crystal & space group & system & experiment & theory & volume [A^3/atom] \\
\hline
MgTiO3 & R-3c & - & MgTiO3 (R-3): volume = 10.25 Å³/atom (diffraction) & DFT-PBEsol & 10.2 \\
ordered ScIn0.5Al0.5O3 & P-6m2, #187 & - & - & DFT-PBEsol & 11.7 \\
double perovskite barium indium tantalate & - & - & - & MACE-MPA-0 (machine-learned potential) & 14.8 \\
TaWS2Se2 & P-6m2, #187 & - & - & PBE+D3(BJ) & 19.3 \\
VTiNbO6 & Cm, #8 & - & - & PET-OMat-S (machine-learned potential) & 12.0 \\
LiNa2CuS2 & P-6m2, #187 & - & - & DFT-PBEsol & 17.4 \\
TiSn2S3Se3 & P3m1, #156 & -2.4% (0001) biaxial strain & - & r²SCAN+D3(BJ) & 22.5 \\
SiNbAlC & P-3m1 & - & - & PET-OMat-S (machine-learned potential) & 13.8 \\
ordered NiGe0.25Si0.75 & Amm2, #38 & -0.75% (001) biaxial strain & - & DFT (LDA) & 11.2 \\
In2GaSb2As & P3m1, #156 & - & - & DFT-PBEsol & 30.5 \\
HfSn5O6 & P-6, #174 & - & - & PET-OMat-S (machine-learned potential) & 16.7 \\
ZrSi3O8 & P3 & at 1.5 GPa & - & DFT-r2SCAN & 17.4 \\
Na2NiAs2 & Cmcm, #63 & - & - & DFT (LDA) & 19.0 \\
ordered W0.5Mo0.5S2 & Pmma, #51 & at p = 2 GPa & - & GFN1-xTB (tight binding) & 16.8 \\
Y4AgHg2In & R-3m, #166 & - & - & MACE-MPA-0 (machine-learned potential) & 25.7 \\
SrCoMn3O8 & R-3m, #166 & - & - & PBE+U & 13.9 \\